trigonal TiWVC₃ in P3m1, #156, (10-10)-plane biaxial strain: +1% | PBEsol | lowest optical phonon at the zone centre (negative if imaginary): 110.8 cm⁻¹
orthorhombic CdPb₃S₂Se₂ in Pmm2, #25 | PBEsol | lowest optical phonon at the zone centre (negative if imaginary): 26.35 cm⁻¹
rhombohedral SbRhF₆ in R-3, #148 | PET-OMat-S (machine-learned potential) | lowest optical phonon at the zone centre (negative if imaginary): 76.04 cm⁻¹
orthorhombic ordered W₀.₇₅Mo₀.₂₅C in Amm2, #38 | PBEsol | lowest optical phonon at the zone centre (negative if imaginary): 173.4 cm⁻¹ | electron-phonon coupling constant λ: 0.158 | electrons' mean free path at 300 K: 23.57 nm
tetragonal AgCuMgSnTe₄ in I-4, #82, under uniaxial strain of -1% in the [001] direction | r2SCAN | lowest optical phonon at the zone centre (negative if imaginary): 37.47 cm⁻¹
rhombohedral AlBAs₂ in R3m, #160, under 10 GPa | CHGNet 0.3.0 (machine-learned potential) | lowest optical phonon at the zone centre (negative if imaginary): 15.40 cm⁻¹
wurtzite zinc monoxide in P6₃mc, #186, under uniaxial strain of -0.5% in the [1-100] direction | PET-OMAD-S+D3(BJ) (machine-learned potential) | lowest optical phonon at the zone centre (negative if imaginary): 82.06 cm⁻¹ | mean lattice thermal conductivity at 300 K: 31.00 W/(m K) | lattice thermal conductivity across the c axis at 300 K: 30.27 W/(m K) | lattice thermal conductivity along the c axis at 300 K: 32.47 W/(m K) | mean lattice thermal conductivity at 300 K with a single isotope of each element: 33.69 W/(m K); vs experiment: unstrained ZnO (P63mc): thermal conductivity = 60 W/(m K) (ceramic, 298 K, 0.5% porosity), thermal conductivity = 54 W/(m K) (single crystal, along c, 300 K); unstrained ZnO (wurtzite, P63mc): thermal conductivity = 60 W/(m K) (in the basal plane)
Ti2WNi in P4/mmm | HSE06 | lowest optical phonon at the zone centre (negative if imaginary): 147.4 cm⁻¹
monoclinic Pb₅SnS₂Te₄ in Pm, #6, (100) biaxial strain, ε∥ = -3.6%, ε⊥ = 0 | PET-OMAD-S (machine-learned potential) | lowest optical phonon at the zone centre (negative if imaginary): 28.53 cm⁻¹
trigonal BaBiAsO₆ in P312, #149, lattice parameters set to SrBiAsO₆ values | r2SCAN | lowest optical phonon at the zone centre (negative if imaginary): 75.79 cm⁻¹ | mean electronic relative permittivity: 3.894 | long-wavelength refractive index (mean over directions): 1.973 | birefringence (extraordinary less ordinary index): -0.266
orthorhombic RhAsS in Pca2₁, #29 | r2SCAN | lowest optical phonon at the zone centre (negative if imaginary): 145.8 cm⁻¹ | mean lattice thermal conductivity at 300 K: 28.37 W/(m K) | mean lattice thermal conductivity at 300 K with a single isotope of each element: 28.45 W/(m K)
WFe in Cmmm | HSE06 | lowest optical phonon at the zone centre (negative if imaginary): -32.51 cm⁻¹
trigonal BaMgCu₂P₂ in P-3m1, #164, (11-20)-plane biaxial strain: -1% | PET-MAD-S 1.6 (machine-learned potential) | lowest optical phonon at the zone centre (negative if imaginary): 89.30 cm⁻¹
two-layer pseudowollastonite (CaSiO3) in C2/c, -1% biaxial strain in the (001) plane | PBEsol | lowest optical phonon at the zone centre (negative if imaginary): 73.01 cm⁻¹ | mean electronic relative permittivity: 2.925 | long-wavelength refractive index (mean over directions): 1.710; vs experiment: unstrained CaSiO3 (pseudowollastonite, C2/c): refractive index = 1.611 (at 589 nm)
rhombohedral GaAl₆P₇ in R3m, #160 | r2SCAN | lowest optical phonon at the zone centre (negative if imaginary): 54.57 cm⁻¹ | mean lattice thermal conductivity at 300 K: 55.09 W/(m K) | lattice thermal conductivity across the c axis at 300 K: 66.19 W/(m K) | lattice thermal conductivity along the c axis at 300 K: 32.87 W/(m K) | mean lattice thermal conductivity at 300 K with a single isotope of each element: 55.64 W/(m K)
tetragonal Be₂Hg₂ZnS₅ in I-4m2, #119 | r2SCAN | lowest optical phonon at the zone centre (negative if imaginary): 20.13 cm⁻¹
tetragonal CsRbCd₂P₂ in P4mm, #99, (001)-plane biaxial strain: -0.8% | HSE06 | lowest optical phonon at the zone centre (negative if imaginary): 59.80 cm⁻¹
orthorhombic diindium sulfide (In₂S) in Cmcm, #63, (001)-plane biaxial strain: -1.5% | r2SCAN | lowest optical phonon at the zone centre (negative if imaginary): -46.31 cm⁻¹
tetragonal Zr₈Co₂CuNi in P422, #89 | EAM (force field) | lowest optical phonon at the zone centre (negative if imaginary): 94.52 cm⁻¹
LuInSe2 in R3m | PBEsol | lowest optical phonon at the zone centre (negative if imaginary): 45.67 cm⁻¹
trigonal CdZn₃S₃Te in P3m1, #156 | r2SCAN | lowest optical phonon at the zone centre (negative if imaginary): 27.24 cm⁻¹ | mean lattice thermal conductivity at 300 K: 3.125 W/(m K) | lattice thermal conductivity across the c axis at 300 K: 3.781 W/(m K) | lattice thermal conductivity along the c axis at 300 K: 1.814 W/(m K) | mean lattice thermal conductivity at 300 K with a single isotope of each element: 3.189 W/(m K)
MgIrZn in Imma | PBEsol | lowest optical phonon at the zone centre (negative if imaginary): 56.46 cm⁻¹ | electron-phonon coupling constant λ: 0.350 | electrons' mean free path at 300 K: 7.148 nm
NiAsTe in Pmn21 | r2SCAN | lowest optical phonon at the zone centre (negative if imaginary): 93.25 cm⁻¹
tetragonal PbTiO3 in P4mm, +1.5% shear strain between [001] and [100] | r2SCAN | lowest optical phonon at the zone centre (negative if imaginary): 99.09 cm⁻¹ | mean electronic relative permittivity: 5.935 | long-wavelength refractive index (mean over directions): 2.436; vs experiment: unstrained PbTiO3 (P4mm): electronic permittivity = 6.25, refractive index = 2.668 (ceramic, at 633 nm, 300 K, ellipsometry)